LDA+SOC gives Pb2Sn2Se2STe [Amm2, No. 38] (remark: doubtful: the gap is so narrow that the bands may be crossed or inverted) a computed bandgap energy of 0.10 eV.
DFT-LDA gives a two-dimensional crystal of Sn4PtS10 [C2/m, No. 12] (thickness 1 layer) a computed bandgap energy of 1.42 eV.
HSE06 hybrid DFT gives a (001)-oriented slab of Zn3In (~8 Å thick) a computed bandgap energy of 0.00 eV.
HISS gives a (010)-oriented Pd6ZnIn5 surface [C2/m, No. 12] (6.8 Å thin film) a computed bandgap energy of 0.00 eV.
HSE06 hybrid DFT predicts that a sheet of CrAlSe3 [Cmc21] (1 layer) has a computed bandgap energy of 1.40 eV.
HSE06 hybrid DFT gives the (110) surface of Fe2GeSi [P4/mmm] (3.9 Å film) a computed bandgap energy of 0.00 eV.
r2SCAN meta-GGA predicts that KLi2AsBr6 [R-3, No. 148] has a computed bandgap energy of 3.46 eV.
PBEsol+DMFT predicts that a (100)-oriented orthorhombic SrNbO3 surface (5.7 Å thin film) has a computed bandgap energy of 0.00 eV.
r2SCAN+D3(BJ) gives a two-dimensional crystal of TiSnSe2Te2 [P2/m, No. 10] (2-layer slab) a computed bandgap energy of 0.00 eV.
DFT-LDA gives a (100)-oriented NbTe4 surface [P4/mcc, No. 124] (19.5 Å thin film) a computed bandgap energy of 0.00 eV. Measurements on bulk NbTe4 (P4/mcc) find a band gap of 0 eV (metallic, no gap).
mBEEF predicts that TiCo8 [C2/m] (remark: doubtful) has a computed bandgap energy of 0.00 eV.
HSE06+D3(BJ) predicts that a sheet of VOBr2 [Immm] (3 layers) has a computed bandgap energy of 1.08 eV.
PBE0@PBE predicts that a sheet of 1T-HfS2 [P-3m1] (2 layers) has a computed bandgap energy of 2.83 eV. Experiment gives bulk HfS2 (1T, CdI2-type, P-3m1) a band gap of 1.99 eV (300 K, optical absorption).
HSE06 hybrid DFT predicts that a (100)-oriented Ba2Sr6Ca surface [C2/m, No. 12] (12.6 Å thin film) has a computed bandgap energy of 0.00 eV.
r2SCAN meta-GGA gives a (11-20)-oriented La2RhAs2 surface [P63/mmc, No. 194] (6.4 Å thin film) a computed bandgap energy of 0.00 eV.
DFT (PBEsol) predicts that a (100)-oriented Si2CGe surface [C2, No. 5] (6.9 Å thin film) has a computed bandgap energy of 0.35 eV.
HSE06 hybrid DFT predicts that the (010) surface of Ba5Bi2O2 [C2/m] (5.5 Å film) has a computed bandgap energy of 0.21 eV.
HSE12s gives a (001)-oriented C54 RuAl2 surface (11.0 Å thin film) a computed bandgap energy of 0.00 eV. As measured, bulk RuAl2 (Fddd) has a band gap of 0.3 eV (polycrystal, 95% dense, Arrhenius fit of resistivity above 500 K).
SOGGA gives PdPt5CoAl2 [Fmm2] a computed bandgap energy of 0.00 eV.
HSE12s predicts that a (11-20)-oriented Mo2CoNiSi2 surface [R3m, No. 160] (5.8 Å thin film) has a computed bandgap energy of 0.00 eV.
DFT-LDA gives a (010)-oriented ordered LiTe0.5S1.5 surface [P21/c, No. 14] (17.0 Å thin film) a computed bandgap energy of 0.61 eV. Experiment gives bulk LiTe0.5S1.5 (P21/c) a band gap of 1.95 eV (powder, diffuse reflectance).
HISS gives a (10-10)-oriented Mg2ScPd2 surface [P-3m1, No. 164] (11.7 Å thin film) a computed bandgap energy of 0.00 eV.
HSE06 hybrid DFT predicts that Mg4ZnCd5Se8Te2 [Cm, No. 8] has a computed bandgap energy of 1.60 eV.
HISS gives TiCr2S6 [C2/m, No. 12] a computed bandgap energy of 0.00 eV.
HSE06 hybrid DFT predicts that Bi2SeO6 [Ccce, No. 68] has a computed bandgap energy of 3.58 eV.
WC predicts that a (100) film of CaNiPN (about 7 Å thick (on the ordered crystal's own axes), with Pb for the outermost Ca) has a computed bandgap energy of 0.00 eV.
WC predicts that HfO2 [C2/m, No. 12] has a computed bandgap energy of 4.64 eV. In the lab, HfO2 (monoclinic, P21/c) shows a band gap of 5.8 eV.
HSE06 hybrid DFT gives a (001)-oriented Ta3Al surface [Cmcm, No. 63] (9.3 Å thin film) a computed bandgap energy of 0.00 eV. As measured, bulk Ta3Al (phase not stated) has a band gap of 0 eV (metallic, no gap).
HISS predicts that a (010)-oriented HgZn4S3Te2 surface [Cm, No. 8] (8.1 Å thin film) has a computed bandgap energy of 2.98 eV.
HSE06 hybrid DFT predicts that AgBiF4 [P4/mmm] has a computed bandgap energy of 3.95 eV.
WC predicts that a (010)-oriented double perovskite La2NiTiO6 surface (5.5 Å thin film) has a computed bandgap energy of 0.63 eV.
mBEEF gives a (100)-oriented D022 WNi3 surface (7.1 Å thin film) a computed bandgap energy of 0.00 eV.